Simulation summary

HgTe, (110) thin film, ca. 12 Å thick
functional: DFT (PBEsol)
a-axis length: 4.604 Å
lattice constant b: 6.510 Å
mean nearest-neighbour distance: 2.779 Å
geometric thickness (center to center of the outermost atoms): 9.641 Å

GaAlO₃ in R32, F-for-O substitution (site 1 of 2), substitution level 1/24
functional: DFT (PBEsol)
calculated widest band gap in the vicinity of the Fermi level: 3.564 eV
calculated energy gap between occupied and unoccupied states: 0.000 eV
experiment: GaAlO3 (alloy, R-3c): band gap 6.45 eV (film, XPS energy-loss onset)

Sb2Se3 in Pnma, neutral Sb-on-Se antisite (3-fold site), 40-atom cell, Se-rich
functional: MACE-MPA-0+D3(BJ) (machine-learned potential)
formation energy: 1.69 eV

HfPt₂SSe₅ in Cm, 2D form, 1L nanosheet
functional: PBE+D3(BJ)
remark: doubtful
electron affinity: 4.70 eV

(010) ordered Mg₀.₇₅Zn₀.₂₅O surface in C2/m, 4.5 Å thick film
functional: rigid-ion Morse (force field)
E_surf: 2.03 J/m2

(111) fcc Cu surface, 16.8 Å thick film
functional: DFT (PBE)
mean nearest-neighbour distance: 2.563 Å
z_max − z_min of the slab's atomic positions: 14.65 Å
shortest nearest-neighbor distance: 2.559 Å

CdHgCl4 in C2/m
functional: PBE+D3
electron effective mass: 0.41 mₑ

ordered MgSe₀.₂₅Te₀.₇₅ in Cm
functional: HSEsol
calculated Eg (direct): 2.714 eV

ScGaYAlN₄ in Pm
functional: GW (G0W0@PBE)
calculated bandgap energy: 2.75 eV

2H-AlN
functional: DFT (PBEsol)
a-axis length: 3.114 Å
lattice parameter c: 4.984 Å
theoretical density: 3.253 g/cm³
mean nearest-neighbour distance: 1.892 Å
mean nearest-neighbour (NN) distance of aluminum for a coordination number of 4: 1.895 Å
experiment: a = 3.11, c = 4.98 Å (wurtzite, 298 K, ultrafine powder, X-ray diffraction), density 3.3 g/cm³ (ceramic, AlN > 97%)

Pt₂Pd in P3̄m1
functional: DFT (PBE)
a-axis length: 2.791 Å
lattice parameter c: 6.878 Å

AgCu₄Al₅ in Cm, neutral vacancy on the Cu sublattice (next to 2 Ag, 7 Al and 3 Cu), 30-atom supercell
functional: DFT (PBE)
density of states within about 0.4 eV of the Fermi energy: 0.210 states/eV per atom